First-principles data

## B2 RuHf
r²SCAN results
length of lattice vector a: 3.225 angstrom
mass density: 13.84 g cm⁻³
mean nearest-neighbour distance: 2.793 angstrom
shortest Hf–neighbor distance in the first coordination shell: 2.793 angstrom
longest Hf bond length in the first coordination shell: 2.793 angstrom
measured: a = 3.233 Å (diffraction)

## half-Heusler CuMgSb in F-43m, cubic, (001) biaxial strain, ε∥ = +3%, ε⊥ = 0
r²SCAN results
remark: without LO-TO splitting
maximum zone-center phonon frequency (no LO-TO splitting): 201 cm-1

## manganese tungsten boride MnWB in P4/mbm, tetragonal
PBEsol results
remark: doubtful
total magnetic moment per atom: 0.29 μ_B/atom

## ordered Mg0.25Zn0.75Se in P-43m, cubic
HSE06 results
formation energy: -1.00 eV per atom